indium lithium oxide (InLiO) [P4/mmm, #123], (001) in-plane biaxial strain of +1%; DFT-PBE (remark: without LO-TO splitting); top zone-centre optical mode: 356 cm-1
rutile TiO2 [P4_2/mnm, #136], +1% biaxial strain in (001), no Poisson relaxation; revPBE (remark: without LO-TO splitting); top zone-centre optical mode: 733 cm-1 [expt.: unstrained TiO2 (rutile, P42/mnm): highest zone-centre phonon 826 cm⁻¹ (single crystal, B2g mode)]
layered perovskite Li2La2Ti3O10, at 12 GPa; r²SCAN+rVV10; conduction-band effective mass: 0.61 m0
alpha-MoSi2 [I4/mmm], at 12 GPa; DFT-PBE; atomic volume: 13 Å3/atom [expt.: MoSi2 (I4/mmm) at ambient pressure: volume 13.42 Å³/atom (diffraction)]
Li3FeN2 [Ibam], +0.5% uniaxial strain along [010]; PET-OMat-S (machine-learned potential); atomic volume: 9 Å3/atom
HgCd3S2Se2 [P3m1, #156]; SevenNet-0 (machine-learned potential); E_form: -0.5 eV per atom
GaAl3As4 [Pmm2]; DFT-r2SCAN; mass density: 4.209 g/cm3; average nearest-neighbour interatomic distance: 2.427 Å; cell length a: 4.220 Å; unit-cell edge length b: 5.794 Å; cell length c: 7.266 Å; mean As-site bond distance (CN = 5): 2.616 Å
lead cadmium hydride (PbCdH4) [P4/mmm, #123], at 8 GPa; WC; N(E) within ~0.2 eV of E_F: 0.093 states/eV per atom
cobalt nickel silicide (Co2Ni3Si10) [Immm, #71], +2.4% strain applied along the [010] axis; DFT-PBEsol; maximum first-shell Si–neighbour separation r_max: 2.787 Å; average transverse strain: -0.849 %
HfSnGe2O8 [Cmm2, #35], (001) in-plane biaxial strain of +2.25%; DFT (LDA); atomic volume: 11 Å3/atom
hexagonal GeSb4Te7; rVV10; atomic volume: 33 Å3/atom
tin hafnium zirconium oxide (Sn2HfZrO6) [P4/mmm, #123], lattice parameters set to Pb2HfZrO6 values; DFT-PBE; theoretical E_g^dir: 1.792 eV
sodium niobium oxide (Na3NbO8) [I-42m, #121], +2% biaxial strain in (001), no Poisson relaxation; PW91; theoretical bandgap energy: 2.7 eV
intermetallic Co2PtPd5 [P4/mmm, #123]; PET-OMat-S (machine-learned potential); bulk modulus B: 157 GPa
niobium fluoride (Nb2F) [Fmmm, #69]; DFT-PBEsol; N(E) within ~0.2 eV of E_F: 0.571 states/eV per atom; mean Fermi speed: 5.225 10⁵ m/s; VRH shear modulus G: 55.35 GPa; E_VRH: 148.5 GPa; Poisson's ratio (Hill): 0.342; aggregate compressional wave velocity V_P: 5.617 km/s
Al4SnO8 [C2/m], +1.5% biaxial strain in the (001) plane; DFT-PBEsol; harmonic mean of the directional hole effective masses: 4.442 m0; strain-induced change in total energy: 5.212 meV atom⁻¹; average in-plane stress (tensile positive): 5.197 GPa
platinum iridium silicide (PtIrSi) [Pm, #6]; RPBE; atomic volume: 15 Å3/atom
α-SnO [P4/nmm], +1% biaxial strain in the (001) plane; PBE+D3(BJ); lowest zone-center optical phonon frequency (negative if imaginary): 109.2 cm-1
cubic Cu2Te, at 6 GPa; PET-OMat-S (machine-learned potential); atomic volume: 18 Å3/atom
CdSnAs2 [P-4m2]; MACE-MPA-0 (machine-learned potential); atomic volume: 30 Å3/atom
titanium cobalt germanide (TiCoGe) [P-62m, #189], (11-20) in-plane biaxial strain of +1.2%; PET-OMat-S (machine-learned potential); strain-induced change in total energy: 3.175 meV atom⁻¹; average in-plane stress (tensile positive): 2.994 GPa
rock-salt ScN [Fm-3m], +2% biaxial strain in the (111) plane; DFT-PBEsol; strain-induced change in total energy: 13.32 meV atom⁻¹; average in-plane stress (tensile positive): 9.223 GPa
ordered Sn0.75Ge0.25 [P-4m2, #115], -2.4% biaxial strain in (001), no Poisson relaxation; GFN1-xTB (tight binding) (remark: without LO-TO splitting); top zone-centre optical mode: 241 cm-1
rhombohedral KNbO3 [R3m, #160], -1% strain applied along the [0001] axis; DFT-PBE (remark: without LO-TO splitting); top zone-centre optical mode: 577 cm-1 [expt.: unstrained KNbO3 (R3m): highest zone-centre phonon 600 cm⁻¹ (A1(TO) frequency)]
ordered Si0.5Sn0.5 [C2/m, #12]; DFT-r2SCAN; bulk modulus B: 64 GPa
Y3CCl5 [P-62m]; SevenNet-l3i5 (machine-learned potential) (remark: without LO-TO splitting); top zone-centre optical mode: 315 cm-1
InTaO4 [Cmmm]; MACE-MPA-0 (machine-learned potential); atomic volume: 13 Å3/atom [expt.: InTaO4 (P2/c): volume 11.98 Å³/atom (diffraction)]
MgO [F-43m], on the lattice of ZnO; DFT (LDA); theoretical bandgap energy: 3.9 eV [expt.: unstrained MgO (magnesia, Fm-3m): band gap 7.8 eV]
ScV2CoH6 [Amm2]; PET-OMat-S (machine-learned potential) (remark: without LO-TO splitting); top zone-centre optical mode: 1889 cm-1
rhombohedral InSe; PBE+D3(BJ); cell length a: 4.037 Å; cell length c: 24.91 Å; mass density: 5.492 g/cm3; average nearest-neighbour interatomic distance: 2.661 Å; shortest bond length from In to its first coordination sphere: 2.660 Å; maximum first-shell In–neighbour separation r_max: 2.793 Å [expt.: a = 4, c = 24.946 Å (γ-3R, single crystal), density 5.59 g/cm³ (rhombohedral)]
B2NP [P-6m2, #187], at 3 GPa; HSE06@PBE; theoretical E_g^dir: 0.725 eV
TaSiC2 [P3m1], +1.2% biaxial strain in the (0001) plane; PET-OMat-S (machine-learned potential); atomic volume: 13 Å3/atom